| Compound | Symmetry | Case | Method | Result | lab value |
|---|---|---|---|---|---|
| rhombohedral CaFe₂O₆Pt | R3 | - | r2SCAN | net magnetic moment 0.0 μB/atom | - |
| tetragonal FeN₂Sr₂ | I4/mmm | - | PBE | theoretical band gap 0.0 eV | - |
| cubic AlNiSi | F4̄3m | no spin | r2SCAN | density 4.59 g/cm³; cohesive energy 4.83 eV/atom; states at Fermi level 0.331 per eV per atom | - |
| trigonal AgF₆Pb₂Tl | P3m1 | - | r2SCAN | density 7.89 g/cm³; energy above competing phases 56 meV/atom; cohesive energy 3.69 eV/atom | - |
| LaBiAl2O6 | R3 | - | HSE06 | net magnetic moment 0.0 μB/atom | - |
| tetragonal C₂Ni₆V₃ | I4/mmm | - | r2SCAN | volume 10 Å³/atom | - |
| CsMo3S3 | P63/m | - | r2SCAN | formation energy -1.0 eV/atom | - |
| orthorhombic CaZn | Cmcm | - | r²SCAN+rVV10 | formation energy -0.2 eV/atom | - |
| monoclinic MnO₃Y | P2₁/m | - | r²SCAN+U+rVV10 | density 5.74 g/cm³; energy above competing phases 46 meV/atom | MnO3Y (hexagonal, P63cm): density 5.14 g/cm³ (single crystal) |
| orthorhombic CsCuHgSe₂ | Cccm | - | r²SCAN+rVV10 | net magnetic moment 0.0 μB/atom | - |
| cubic RhSbTe | P2₁3 | - | PBE | volume 23 Å³/atom | - |
| rhombohedral FeNi₈Y₃ | R3̄m | - | r2SCAN | largest atomic moment 2.82 μB; magnetisation 0.29 T; size of the spin polarisation at Fermi level 62 %; lead of parallel spins over the best other order 63.9 meV per magnetic atom | - |
| monoclinic C₂F₂O₆Pb₃ | C2 | - | r²SCAN, of the electrons alone, at long wavelengths | refractive index 1.919; birefringence 0.179 | - |
| TcAsP3 | P-1 | - | HSE06 | theoretical least direct gap 1.40 eV | - |
| tetragonal MnSb₄V | I422 | - | r2SCAN | density 7.73 g/cm³; energy above competing phases 143 meV/atom; cohesive energy 3.04 eV/atom; states at Fermi level 0.63 per eV per atom | - |
| monoclinic O₅Y₂Zr | C2/c | - | r2SCAN | formation energy -3.8 eV/atom | - |
| BaLaScHfO6 | R3 | - | r2SCAN | volume 14 Å³/atom | - |
| trigonal As₂Rb₂S₆Sn | P3̄ | - | HSEsol | volume 26 Å³/atom | - |
| rhombohedral HfMnO₃ | R3̄ | - | r²SCAN+U | formation energy -3.1 eV/atom | - |
| Ti2VCo3B3 | Amm2 | - | r2SCAN | net magnetic moment 0.0 μB/atom | - |
| hexagonal B₂Ni₃Sc | P6/mmm | - | r2SCAN | shear modulus 115.2 GPa; Young's modulus 294 GPa | - |
| orthorhombic Co₃FeP₄ | Pmc2₁ | pH: 0 | a Pourbaix diagram (r²SCAN, with tabulated energies of ions and oxides) | driving force to decompose in water at pH 0 and 0 V 1.17 eV per atom; share of its atoms other than O and H that dissolve or leave as gas at pH 0 and 0 V 100 %; volume of the solids with oxygen that it turns into at pH 0 and 0 V, over its own 0.0 | - |
| trigonal AsGeSi₂ | P3̄m1 | - | r2SCAN | net magnetic moment 0.0 μB/atom | - |
| orthorhombic CuHfPt | Cmcm | compare: elements | LDA | volume in LDA 15.72 Å³ per atom; formation energy in LDA -0.765 eV per atom | - |